DFT results

When RhAgCu<sub>2</sub> [P4/mmm, #123] (constrained to the NiAgCu<sub>2</sub> lattice) is calculated with DFT-PBE, the density of states within about 0.2 eV of the Fermi energy is 0.703 states/eV per atom and the average v<sub>F</sub> is 3.872 10⁵ m/s.

When MgCu2-type SrAl2 [Fd-3m] is calculated with DFT-PBE, the density of states within about 0.2 eV of the Fermi energy is 0.515 states/eV per atom.

We ran LDA (VWN) on NiCu<sub>2</sub>Hg [P4/mmm, #123] and found that its density of states within about 0.2 eV of the Fermi energy is 0.312 states/eV per atom and its average v<sub>F</sub> is 5.755 10⁵ m/s.

We ran revPBE on NiAs-type PtSb [P6<sub>3</sub>/mmc, #194] and found that its density of states within about 0.2 eV of the Fermi energy is 0.448 states/eV per atom and its average v<sub>F</sub> is 7.652 10⁵ m/s.

When NbO [Pm-3m, #221] is calculated with DFT (LDA), the density of states within about 0.2 eV of the Fermi energy is 0.373 states/eV per atom.

When AlB2-type YB<sub>2</sub> [P6/mmm, #191] is calculated with DFT-r2SCAN, the density of states within about 0.2 eV of the Fermi energy is 0.286 states/eV per atom, the average v<sub>F</sub> is 6.517 10⁵ m/s, the intraband plasma frequency ω<sub>p</sub> (isotropic average) is 5.216 eV, the in-plane Drude plasma frequency is 5.405 eV, the ħω_p,c is 4.815 eV and the ρ<sub>0λ</sub> averaged over transport directions is 12.20 10⁻¹⁶ Ω m².

We ran DFT-PBEsol on ScAg<sub>2</sub>Mg [Fm-3m, #225] (constrained to the ScAg<sub>2</sub>Al lattice) and found that its density of states within about 0.2 eV of the Fermi energy is 0.624 states/eV per atom and its average v<sub>F</sub> is 5.402 10⁵ m/s.

When OsO2 [P42/mnm] (-1.5% biaxial strain in the (110) plane) is calculated with DFT-PBEsol, the density of states within about 0.2 eV of the Fermi energy is 0.487 states/eV per atom, the intraband plasma frequency ω<sub>p</sub> (isotropic average) is 3.569 eV, the ρ<sub>0λ</sub> averaged over transport directions is 14.16 10⁻¹⁶ Ω m², the energy difference ΔE with respect to the unstrained lattice is 12.30 meV/atom and the mean in-plane stress σ<sub>∥</sub> (positive = tensile) is -12.79 GPa.

We ran DFT (LDA) on B2 ScCu [Pm-3m] and found that its density of states within about 0.2 eV of the Fermi energy is 0.665 states/eV per atom and its average v<sub>F</sub> is 4.838 10⁵ m/s.

We ran DFT-PBEsol on ZrRuPtSi<sub>2</sub> [I-4m2, #119] and found that its density of states within about 0.2 eV of the Fermi energy is 0.370 states/eV per atom, its Hill shear modulus is 99.93 GPa, its E<sub>Hill</sub> is 258.5 GPa, its elastic constant C<sub>11</sub> is 333.3 GPa, its elastic constant C<sub>12</sub> is 153.4 GPa and its elastic constant C<sub>13</sub> is 134.4 GPa.

We ran DFT-r2SCAN on Heusler LiIrGa<sub>2</sub> (under 12 GPa pressure) and found that its density of states within about 0.2 eV of the Fermi energy is 0.322 states/eV per atom and its average v<sub>F</sub> is 9.220 10⁵ m/s.

When AlI [P6<sub>3</sub>/mmc, #194] is calculated with DFT-PBEsol, the density of states within about 0.2 eV of the Fermi energy is 0.163 states/eV per atom, the average v<sub>F</sub> is 5.586 10⁵ m/s, the Hill shear modulus is 7.73 GPa, the E<sub>Hill</sub> is 19.02 GPa, the elastic constant C<sub>11</sub> is 13.07 GPa and the elastic constant C<sub>12</sub> is 4.49 GPa.

We ran DFT-PBE on 1T-PdTe<sub>2</sub> (ε<sub>biax</sub> = +0.8% in the (0001) plane) and found that its density of states within about 0.2 eV of the Fermi energy is 0.469 states/eV per atom and its average v<sub>F</sub> is 6.947 10⁵ m/s.

We ran DFT-r2SCAN on HfSi<sub>2</sub> [Fddd, #70] and found that its density of states within about 0.2 eV of the Fermi energy is 0.279 states/eV per atom, its intraband plasma frequency ω<sub>p</sub> (isotropic average) is 5.932 eV and its ρ<sub>0λ</sub> averaged over transport directions is 12.43 10⁻¹⁶ Ω m². Experiment gives HfSi2 (Cmcm) a plasma energy of 1.5 eV (Drude parameters from optical data collated by Nava et al.).

When cubic ScN is calculated with DFT-PBEsol, the density of states within about 0.2 eV of the Fermi energy is 0.029 states/eV per atom.

When TaNbMo [I4mm, #107] is calculated with DFT-PBEsol, the density of states within about 0.2 eV of the Fermi energy is 0.874 states/eV per atom, the average v<sub>F</sub> is 5.345 10⁵ m/s, the intraband plasma frequency ω<sub>p</sub> (isotropic average) is 7.263 eV, the in-plane Drude plasma frequency is 7.763 eV, the ħω_p,c is 6.141 eV and the ρ<sub>0λ</sub> averaged over transport directions is 6.452 10⁻¹⁶ Ω m².

When GaInSb<sub>2</sub> [C222, #21] is calculated with DFT (LDA), the density of states within about 0.2 eV of the Fermi energy is 0.391 states/eV per atom, the average v<sub>F</sub> is 10.69 10⁵ m/s, the intraband plasma frequency ω<sub>p</sub> (isotropic average) is 7.447 eV and the ρ<sub>0λ</sub> averaged over transport directions is 10.97 10⁻¹⁶ Ω m².

We ran PW91 on PdAgSn<sub>2</sub> [P-3m1, #164] (constrained to the PdNiSn<sub>2</sub> lattice) and found that its density of states within about 0.2 eV of the Fermi energy is 0.298 states/eV per atom and its average v<sub>F</sub> is 11.06 10⁵ m/s.

We ran DFT-PBE on Nb<sub>2</sub>AlC MAX phase and found that its density of states within about 0.2 eV of the Fermi energy is 0.406 states/eV per atom.

When ZrTaCN [P3m1] is calculated with DFT-PBEsol, the density of states within about 0.2 eV of the Fermi energy is 0.213 states/eV per atom, the average v<sub>F</sub> is 5.157 10⁵ m/s, the Hill shear modulus is 169.1 GPa, the E<sub>Hill</sub> is 425.5 GPa, the elastic constant C<sub>11</sub> is 555.4 GPa and the elastic constant C<sub>12</sub> is 168.2 GPa.

When beta′-MgAg (ε<sub>biax</sub> = +3% in the (001) plane) is calculated with DFT-r2SCAN, the density of states within about 0.2 eV of the Fermi energy is 0.272 states/eV per atom, the average v<sub>F</sub> is 13.14 10⁵ m/s, the intraband plasma frequency ω<sub>p</sub> (isotropic average) is 8.566 eV, the in-plane Drude plasma frequency is 8.585 eV, the ħω_p,c is 8.527 eV and the ρ<sub>0λ</sub> averaged over transport directions is 9.316 10⁻¹⁶ Ω m².

When MgGeAs2 [P3m1] is calculated with SCAN, the density of states within about 0.2 eV of the Fermi energy is 0.192 states/eV per atom and the average v<sub>F</sub> is 2.754 10⁵ m/s.

We ran PBEsol+D3(BJ) on PbBe<sub>2</sub>P<sub>2</sub> [P-3m1, #164] and found that its density of states within about 0.2 eV of the Fermi energy is 0.184 states/eV per atom.

When NiZn<sub>3</sub> [P4/mmm, #123] is calculated with DFT (LDA), the density of states within about 0.2 eV of the Fermi energy is 0.350 states/eV per atom and the average v<sub>F</sub> is 6.781 10⁵ m/s.